At the LDA level, Li2TaSbO6 [R3] shows a calculated band gap of 3.22 eV. At the PBEsol level, PdPt5 [P-6m2] shows a calculated band gap of 0.00 eV. At the LDA level, CoAl2 [P-3m1] (at 2 GPa) shows a calculated band gap of 0.00 eV. According to HSE06, KLaHf2O6 [P4/mmm] has a calculated band gap of 5.04 eV. Measurements on Cu2Se (phase not stated) at ambient pressure find a band gap of 1.2 eV. According to HSE06, Cu2Se [Pn-3m] (at 4.5 GPa) has a calculated band gap of 2.77 eV. According to PBE, L12 Pt3Ga has a calculated band gap of 0.00 eV. According to rev-vdW-DF2, RuRh [P2/m] (+2.25% biaxial strain in (010), no Poisson relaxation) has a calculated band gap of 0.00 eV. According to PBEsol, LuVS4 [I41/amd] has a calculated band gap of 0.51 eV. Experimentally, NaNbO3 (Pbcm) has a band gap of 3.4 eV (photoconductivity). According to PBEsol, NaNbO3 [R3c] has a calculated band gap of 2.67 eV. Experimentally, GaP (phase not stated) at ambient pressure has a band gap of 2.25 eV (300 K, thermal band gap). At the GW (G0W0 from PBE) level, GaP [R-3m] (at 12 GPa) shows a calculated band gap of 1.10 eV. When ZnSnAs2 (I-42d) is measured, the band gap is 0.75 eV. At the PBE0 level, ZnSnAs2 [P3m1] shows a calculated band gap of 0.52 eV. At the rev-vdW-DF2 level, Sn2Ge2Se3Te [Pm] (+2.25% shear deformation between [010] and [001]) shows a calculated band gap of 0.55 eV. Measurements on MgZn3O4 (alloy, P63mc) find a band gap of 3.83 eV (film, optical absorption). According to GLLB-SC, MgZn3O4 [Amm2] ([010] axis strained uniaxially by -1%) has a calculated band gap of 3.17 eV. When unstrained InGaO3 (β-Ga2O3 type, C2/m) is measured, the band gap is 3.3 eV (approximate). According to HSE06@PBE, InGaO3 [R32] (+3% biaxial strain in the (10-10) plane) has a calculated band gap of 2.85 eV. As measured, CsBr (Pm-3m) at ambient pressure has a band gap of 7.3 eV. At the PBE0 level, rock-salt cesium bromide (P = 2 GPa) shows a calculated band gap of 6.63 eV. At the PBE0 level, LaScSi2O7 [C2] (P = 4 GPa) shows a calculated band gap of 7.51 eV. At the RPBE level, Mg2Cd4ZnS7 [R-3m] (+2% biaxial strain in (0001), no Poisson relaxation) shows a calculated band gap of 0.69 eV. Experimentally, NaVO3 (C2/c) has a band gap of 3.1 eV (powder, 295 K, diffuse reflectance). At the r²SCANh level, alpha-sodium trioxovanadate(V) [C2/c] shows a calculated band gap of 4.38 eV. According to LDA, an isolated sheet of ZrSnS4 (+1.6% in-plane uniaxial strain perpendicular to the shortest lattice vector) has a calculated band gap of 0.16 eV. According to HSE06, BeZn3Te4 [P3m1] (+5.4% shear deformation between [1-100] and [0001]) has a calculated band gap of 2.49 eV. At the LDA level, ZrMoN2 [P-6m2] (+1% biaxial strain in the (0001) plane, other dimensions held) shows a calculated band gap of 0.00 eV. At the HSE06 level, an isolated sheet of antimony oxysulfide (Sb2OS2) shows a calculated band gap of 2.74 eV. According to r2SCAN, CaSnF6 [R-3] has a calculated band gap of 6.29 eV. In experiments on MgZn2O3 (alloy, P63mc), the band gap is 3.99 eV (film, optical transmission). At the PBE level, MgZn2O3 [Cm] shows a calculated band gap of 1.42 eV. At the HSE06@PBE level, an isolated sheet of Al3Se2S shows a calculated band gap of 2.76 eV. According to r²SCAN+rVV10, MoVS2Se2 [P3m1] has a calculated band gap of 0.00 eV. According to PBE0, HfSnS4 [P-3m1] (+2.4% biaxial strain parallel to (0001)) has a calculated band gap of 2.38 eV. At the HSE06@PBE level, cubic sodium tetrahydroborate [F-43m] shows a calculated band gap of 7.67 eV. At the RPBE level, Ge9Si5 [R3m] (+1.6% biaxial strain parallel to (0001)) shows a calculated band gap of 0.32 eV. According to PBEsol, an isolated sheet of InGaSTe2 has a calculated band gap of 0.00 eV. At the GW (G0W0 from PBEsol) level, InGa3Te4 [P3m1] (remark: doubtful: the step to a band edge, which was taken from another method's bands, may not hold here) shows a calculated band gap of 0.65 eV. According to LDA, Nb8Ni2SnSi [P422] has a calculated band gap of 0.00 eV.